Tm5Mg24 (I-43m): theory against experiment

Volume: lab: 24.27 Å³/atom (diffraction) | calculated: DFT-r2SCAN 24.02 Å³/atom